C₅₀H₆₀N₄S₂ in P1̄, at a pressure of 4 GPa by rVV10 (remark: doubtful: the cell isn't fully relaxed) → V/N 8 Å³/atom [measured: C50H60N4S2 (P-1) at ambient pressure: volume = 9.71 Å³/atom (293 K, diffraction)]
CdS in Cmc2₁ by PET-OMat-S (machine-learned potential) → V/N 26 Å³/atom [measured: CdS (F-43m): volume = 24.81 Å³/atom (diffraction)]
C₅H₇N₃O₃ in P2₁/c, at a pressure of 4 GPa by optB88-vdW → V/N 8 Å³/atom [measured: C5H7N3O3 (P21/c) at ambient pressure: volume = 9.51 Å³/atom (120 K, diffraction)]
Sn₂CdO₂I₂ in C2/m by vdW-DF-cx → V/N 24 Å³/atom
La2NiO4 in Cmce by DFT (PBEsol) → V/N 13 Å³/atom [measured: volume = 13.47 Å³/atom (diffraction)]
ErAgTe₂ in P4̄2₁m by r2SCAN meta-GGA → V/N 29 Å³/atom
CaZn₂Bi₂ in P3̄m1 by DFT (PBEsol) → V/N 27 Å³/atom
Cr2Fe3Co2 in Cm by DFT (PBEsol) → V/N 11 Å³/atom
Co4Cu3 in I4/mmm, -2% uniaxial strain along [100] by DFT (PBEsol) → V/N 11 Å³/atom
Se in C2221 by rev-vdW-DF2 → V/N 28 Å³/atom [measured: Se (P21/c): volume = 29.81 Å³/atom (299 K, diffraction)]
Mg₃P₂O₈ in Cmce, biaxially strained by +1% in the (001) plane by r2SCAN meta-GGA → V/N 10 Å³/atom [measured: unstrained Mg3P2O8 (P21/c): volume = 12.18 Å³/atom (diffraction)]
SiO₂ in P6₃22 by PET-OMat-S (machine-learned potential) → V/N 16 Å³/atom [measured: SiO2 (P3221): volume = 12.58 Å³/atom (298 K, diffraction)]
Ca₃YPt₄ in I4/mmm, +0.75% uniaxial deformation along [001] by PET-OMAD-S (machine-learned potential) → V/N 20 Å³/atom
La₄Ag₃Au in P4/mmm by MACE-MPA-0 (machine-learned potential) → V/N 28 Å³/atom
ordered In₀.₇₅Al₀.₂₅As in Cm, P1 atomic arrangement with 46% mixed pairs by MACE-MPA-0 (machine-learned potential) → V/N 28 Å³/atom
MoCr₈ in I4/mmm by r2SCAN meta-GGA → V/N 12 Å³/atom